M'-YTaO4 (space group P2/c) | r²SCAN | V/N 12.3 Å³/atom [measured: volume = 12.21 Å³/atom (diffraction)]
orthorhombic K2MnO2 (space group Ibam) | HSE | V/N 17.5 Å³/atom
LiNbN2 (space group Fdd2) | r2SCANh | V/N 10.1 Å³/atom
α-Si3N4 (space group P31c) | r²SCAN | V/N 10.4 Å³/atom [measured: volume = 10.49 Å³/atom (diffraction)]
rhombohedral CsNi4F12 (space group R3) | r2SCAN+U | V/N 14.9 Å³/atom
orthorhombic Rb8Pd3Au2O6 (space group Pmmm) | r²SCAN | V/N 26.8 Å³/atom
3R-AgNiO2 (space group R-3m) | r2SCAN+U | V/N 11.5 Å³/atom [measured: volume = 11.45 Å³/atom (diffraction)]
monoclinic NaLaAlF7 (space group P21) | r2SCANh | V/N 12.8 Å³/atom
monoclinic LuTaO4 (space group P21/c) | r²SCAN | V/N 11.4 Å³/atom [measured: LuTaO4 (P2/c): volume = 11.92 Å³/atom (diffraction)]
hexagonal BaO (space group P63/mmc) | GGA-PBE | V/N 21.3 Å³/atom
AlSb2Te2BrCl4 (space group C2/c) | r2SCAN+rVV10 | V/N 28.9 Å³/atom [measured: volume = 28.50 Å³/atom (100 K, diffraction)]
Cr2GaC MAX phase, no spin | r²SCAN | V/N 10.9 Å³/atom
TlCrICl2 (space group I4/m) | GGA-PBE | V/N 32.5 Å³/atom
Rb3VBr3Cl2 (space group P63/mcm) | r2SCAN+U | V/N 30.9 Å³/atom
orthorhombic ScCoAs (space group Pnma) | r²SCAN | V/N 15.1 Å³/atom
CuAu-I-type Ga2SbAs | r²SCAN | V/N 25.7 Å³/atom